Calculated properties

ScInAl2N4 (R-3m), at 5 GPa by DFT (PBEsol) -> cell volume per atom 10 A^3/atom
AlNi2 (Cmc2_1), P = 2.5 GPa by optB86b-vdW -> cell volume per atom 12 A^3/atom
Be2Mg2Se3Te (R3m), -1% uniaxial strain along [1-100] by MACE-MPA-0 (machine-learned potential) -> cell volume per atom 23 A^3/atom
CsP2RbZn2 (P-3m1) by vdW-DF3-opt2 -> cell volume per atom 27 A^3/atom
Pd3PtSi2 (I-42d) by r2SCAN meta-GGA -> cell volume per atom 15 A^3/atom
C5MoSi3W (R3m) by DFT (PBEsol) -> cell volume per atom 11 A^3/atom
B2O6PtSr (R-3), (11-20) biaxial strain, ε = +3% by DFT (PBEsol) -> cell volume per atom 12 A^3/atom
Ca2HfZr3Ir4 (C222) by DFT (PBEsol) -> cell volume per atom 22 A^3/atom
CoGe2Hf (P4/nmm), (110) biaxial strain, ε = +1.5% by HSE06 hybrid DFT -> cell volume per atom 16 A^3/atom
AsCu3Te4 (I-42m), +1% strain applied along the [100] axis by DFT (PBEsol) -> cell volume per atom 26 A^3/atom
BrCdCs2 (Cmcm) by DFT (PBEsol) (remark: doubtful: two programs disagree under PBEsol) -> cell volume per atom 50 A^3/atom
GaTaZr (P4/nmm) by DFT (PBEsol) -> cell volume per atom 19 A^3/atom
Hf2PdAg (Fm-3m) by BEEF-vdW -> cell volume per atom 19 A^3/atom
ZrV5 (Cmmm) by HSE06 hybrid DFT (remark: doubtful: it relaxed to a cell whose proportions differ from the given one's by over 8%) -> cell volume per atom 15 A^3/atom
BaTiNb2O8 (P-3m1) by r2SCAN meta-GGA -> cell volume per atom 17 A^3/atom
SrIn2O4 (strontium indate) (Fd-3m) by DFT (PBEsol) -> cell volume per atom 15 A^3/atom; vs measured: SrIn2O4 (Pnma): volume = 13.10 Å³/atom (diffraction)
Ba2OsBiO6 (R-3), -1.5% uniaxial strain along [1-100] by r²SCAN+D3(BJ) (remark: not the ground state; doubtful: the cells may differ in a second way, such as a distortion that only some of them made, so their differences needn't come from the stated change) -> cell volume per atom 15 A^3/atom
Co2MgNNi (P4/mmm) by HSE06 hybrid DFT (remark: doubtful: the cell isn't fully relaxed) -> cell volume per atom 11 A^3/atom
BiKLi2S4 (I-42m) by HSE06 hybrid DFT -> cell volume per atom 25 A^3/atom
Ir2RhW (Cmcm) by r2SCAN meta-GGA -> cell volume per atom 14 A^3/atom
rocksalt zirconium monocarbide (Fm-3m), -2% strain applied along the [111] axis by HSEsol -> cell volume per atom 13 A^3/atom; vs measured: unstrained ZrC (Fm-3m): volume = 12.98 Å³/atom (298 K, diffraction)
Ge2Si2TiW (C2) by DFT (PBEsol) -> cell volume per atom 14 A^3/atom
Co2C (dicobalt carbide) (Pnnm) by OFR2 -> cell volume per atom 9 A^3/atom; vs measured: volume = 9.38 Å³/atom (diffraction)
Ga6P5Sb (P3m1) by DFT (PBEsol) -> cell volume per atom 21 A^3/atom
Hf2SnC MAX phase (P63/mmc) by HSE06 hybrid DFT -> cell volume per atom 17 A^3/atom
IrSn8Zn3 (Pm-3m) by r²SCAN+SOC -> cell volume per atom 24 A^3/atom
Cs2PdH6 (Fm-3m) by PET-OMAD-S (machine-learned potential) -> cell volume per atom 19 A^3/atom
IrLiTe2 (P-3m1) by MS2 -> cell volume per atom 21 A^3/atom
AlHKSb (R3m), (0001) biaxial strain, ε = -2% by DFT (PBEsol) -> cell volume per atom 25 A^3/atom
InBN2 (P-4m2) by r2SCAN meta-GGA -> cell volume per atom 10 A^3/atom
AgAuBaGe2 (F222) by optPBE-vdW -> cell volume per atom 24 A^3/atom
Al2CTe (P-4m2) by PET-OMAD-S (machine-learned potential) -> cell volume per atom 19 A^3/atom